{"compound": "tetragonal Mn2PuGe2", "space_group": "I4/mmm, #139", "method": "DFT-r2SCAN", "net magnetization [μB per atom]": 0.00}
{"compound": "K2NaMoF6", "space_group": "Fm-3m", "experiment": "density 3.2 g/cm³ (elpasolite, powder)", "method": "DFT-r2SCAN", "calculated density [g/cm³]": 3.39, "formation energy with respect to competing phases [meV per atom]": 7, "atomisation energy per atom [eV per atom]": 4.30}
{"compound": "orthorhombic Ni3La4O9", "space_group": "Immm, #71", "method": "r2SCAN+U", "calculated density [g/cm³]": 7.01, "formation energy with respect to competing phases [meV per atom]": 101}
{"compound": "hexagonal ordered NaW1.5Mo1.5Se3", "space_group": "P-6, #174", "method": "DFT-r2SCAN", "calculated density [g/cm³]": 7.49, "formation energy with respect to competing phases [meV per atom]": 33, "atomisation energy per atom [eV per atom]": 4.80}
{"compound": "orthorhombic La4B2Cl5", "space_group": "Immm, #71", "system": "non-spin-polarized", "method": "DFT-r2SCAN", "shear modulus [GPa]": 19.6, "tensile modulus [GPa]": 49.2}
{"compound": "cubic GaNi6Ca12", "space_group": "Im-3, #204", "method": "DFT-r2SCAN", "mean atomic volume [Å³ per atom]": 26.5}
{"compound": "tetragonal CdCsAs", "space_group": "P4/nmm, #129", "method": "HSEsol", "mean atomic volume [Å³ per atom]": 30.7}
{"compound": "orthorhombic MnUB4", "space_group": "Cmmm, #65", "method": "DFT-r2SCAN", "E_form [eV per atom]": -0.56}
{"compound": "tetragonal Fe2Ba4O7", "space_group": "P4/mmm, #123", "method": "r2SCAN+U", "calculated density [g/cm³]": 5.96, "formation energy with respect to competing phases [meV per atom]": 3}
{"compound": "monoclinic Hg2SO4", "space_group": "P2/c, #13", "method": "DFT-HSE06", "computed minimum direct band gap [eV]": 4.06}
{"compound": "MnCoAs", "space_group": "Pnma", "system": "double counting: fixed, kelvin: 600", "method": "PBEsol+DMFT at 600 K with a fixed double counting, paramagnetic", "paramagnetic DMFT band gap [eV]": 0.0, "maximum persistent local magnetic moment along one axis in the paramagnetic state (DMFT) [Bohr magnetons]": 3.3, "largest instantaneous local magnetic moment along one axis from DMFT [Bohr magnetons]": 3.50}
{"compound": "orthorhombic AlPbF7", "space_group": "Cmme, #67", "method": "r2SCAN+rVV10", "E_form [eV per atom]": -2.86}
{"compound": "tetragonal FeLiO2", "space_group": "P-4m2, #115", "method": "r2SCAN+U", "computed minimum direct band gap [eV]": 3.44}
{"compound": "tetragonal Ti2BiNaO6", "space_group": "P4mm, #99", "method": "r2SCAN+rVV10", "B0 [GPa]": 86}
{"compound": "rhombohedral Zn3Cu2F12", "space_group": "R-3, #148", "method": "DFT-r2SCAN", "E_form [eV per atom]": -2.10}
{"compound": "tetragonal Ni2LiF6", "space_group": "P4_2/mnm, #136", "method": "DFT-r2SCAN", "mean atomic volume [Å³ per atom]": 10.2}
{"compound": "monoclinic Mo2Sc3Na5O10", "space_group": "C2/m, #12", "method": "DFT-r2SCAN", "E_form [eV per atom]": -2.60}
{"compound": "Sc2CrBe3", "space_group": "R-3m", "method": "DFT-r2SCAN", "E_form [eV per atom]": -0.01}
{"compound": "Pt(CN)2", "space_group": "Cmmm", "method": "DFT-r2SCAN", "calculated density [g/cm³]": 4.57, "formation energy with respect to competing phases [meV per atom]": 252, "atomisation energy per atom [eV per atom]": 5.85}
{"compound": "monoclinic ZrO2", "space_group": "P21/c", "experiment": "band gap 5.5 eV", "method": "DFT-HSE06", "computed bandgap energy [eV]": 5.21}
{"compound": "UPtSn", "space_group": "F-43m", "method": "r2SCAN+rVV10", "E_form [eV per atom]": -0.72}
{"compound": "LuAgF4", "space_group": "P4/nbm", "method": "DFT-HSE06", "computed minimum direct band gap [eV]": 4.68}
{"compound": "orthorhombic Co2Re3CrB3", "space_group": "Amm2, #38", "system": "non-spin-polarized", "method": "DFT-r2SCAN", "mean atomic volume [Å³ per atom]": 10.0}
{"compound": "tetragonal Fe4ZrP2", "space_group": "P4_2/mnm, #136", "system": "double counting: fixed, kelvin: 600", "method": "PBEsol+DMFT at 600 K with a fixed double counting", "proportion of states on the magnetic ions at the poorer edge of the DMFT band gap, defined as 0 if the gap is absent or set by a broad band [%]": 0.0}